First-principles data

When Cd2Zn3STe4(11-20) [R3m] (slab thickness = 6.5 Å) is calculated with HISS, the ionization energy is 6.17 eV.
We ran r²SCAN on the (010) surface of TiSi2C3 [Imm2] (9.6 Å film) and found that its ionization energy is 5.67 eV.
When the (11-20) surface of KHS [R3m] (7.4 Å film) is calculated with r²SCAN+rVV10, the ionization energy is 4.96 eV.
When the (100) surface of BaAgF5 [P-1] (8.3 Å film) is calculated with HISS, the ionization energy is 8.95 eV.
When SnS (Pnma) is measured, the ionisation energy is 4.71 eV (single crystal, (100) face, XPS valence band edge and secondary electron cutoff). When SnS(100) [I4/m] (slab thickness = 11.1 Å) is calculated with r²SCAN+rVV10, the ionization energy is 5.38 eV.
When Ce2N2Se(11-20) [P-3m1] (slab thickness = 7.8 Å) is calculated with TASK, the ionization energy is 4.21 eV.
When Rb2LiRhBr6(11-20) [P-3m1] (slab thickness = 10.9 Å) is calculated with r²SCAN, the ionization energy is 5.99 eV.
We ran LDA+U on Cs2NaCrF6(110) [Fm-3m] (slab thickness = 12.2 Å) and found that its ionization energy is 5.71 eV.
We ran GGA-PBEsol on the (010) surface of IrPTe [Pca21] (6.1 Å film) and found that its ionization energy is 5.07 eV.
We ran r²SCAN on a (001) film of LaBiO4 (about 10 Å thick (on the ordered crystal's own axes), with S for the outermost O) and found that its ionization energy is 6.12 eV.
We ran GGA-PBEsol on an isolated sheet of Pt3TeS5 (remark: doubtful) and found that its ionization energy is 5.38 eV.
When CsKO(001) [C2/m] (slab thickness = 13.5 Å) is calculated with GAM, the ionization energy is 2.03 eV.
We ran GGA-PBEsol on GaAlS3(010) [Pnma] (slab thickness = 7.1 Å) and found that its ionization energy is 6.63 eV.
We ran r²SCAN+rVV10 on an isolated sheet of 2H-CdI2 (2 layers thick) and found that its ionization energy is 6.61 eV.
We ran GGA-PBEsol on Sc2Zr2O7(010) [C2/m] (slab thickness = 13.3 Å) and found that its ionization energy is 6.78 eV.
We ran GGA-PBEsol on CuAsO4(110) [I41md] (slab thickness = 9.0 Å) and found that its ionization energy is 7.58 eV.
We ran HSEsol on Li2TlMnBr6(100) [P-1] (slab thickness = 5.2 Å) (remark: doubtful: the cells may differ in a second way, such as a distortion that only some of them made, so their differences needn't come from the stated change) and found that its ionization energy is 6.57 eV.
When an isolated sheet of PtSSe is calculated with GGA-PBEsol, the ionization energy is 5.91 eV.
We ran r²SCAN on CsSrSbBr6(11-20) [P312] (slab thickness = 11.4 Å) (remark: doubtful: the cells may differ in a second way, such as a distortion that only some of them made, so their differences needn't come from the stated change) and found that its ionization energy is 6.62 eV.
We ran GAM on Ga2Ti2O7(010) [P21/c] (slab thickness = 4.9 Å) and found that its ionization energy is 6.95 eV.
We ran optB88-vdW on the (110) surface of monoclinic ZrO2 [P21/c] (7.3 Å film) and found that its ionization energy is 6.35 eV.
We ran HSE on Pb3SnSSe3(010) [Cm] (slab thickness = 4.2 Å) and found that its ionization energy is 5.10 eV.
We ran HSE on a Cr substitutional on Cu in a sheet of CuGeO3 (site fraction 1/6) (remark: doubtful) and found that its ionization energy is 5.36 eV.
We ran WC on a sheet of SnI2O6F2 and found that its ionization energy is 7.39 eV.
When Cu2HfS3(110) [C2/m] (slab thickness = 10.8 Å) is calculated with SOGGA, the ionization energy is 5.37 eV.
When a S substitutional on Se in a sheet of CrSeBr (site fraction 1/12) is calculated with r²SCAN, the ionization energy is 6.41 eV.
We ran GGA-PBEsol on Cd4HgS4Te(100) [Imm2] (slab thickness = 6.4 Å) and found that its ionization energy is 5.17 eV.
When Mg2C3(100) [Pnnm] (slab thickness = 13.2 Å) is calculated with HSE, the ionization energy is 5.18 eV.
When an isolated sheet of SiBiTe3 is calculated with HSE, the ionization energy is 5.76 eV.
We ran HISS on In substituting for Sn in a sheet of SnAt2 (1 in 12) and found that its ionization energy is 5.42 eV.
We ran HISS on In4AlP2As3(010) [Cm] (slab thickness = 4.2 Å) and found that its ionization energy is 6.03 eV.
When the (11-20) surface of InAl2P2Sb [P3m1] (4.1 Å film) is calculated with r²SCAN+SOC, the ionization energy is 5.73 eV.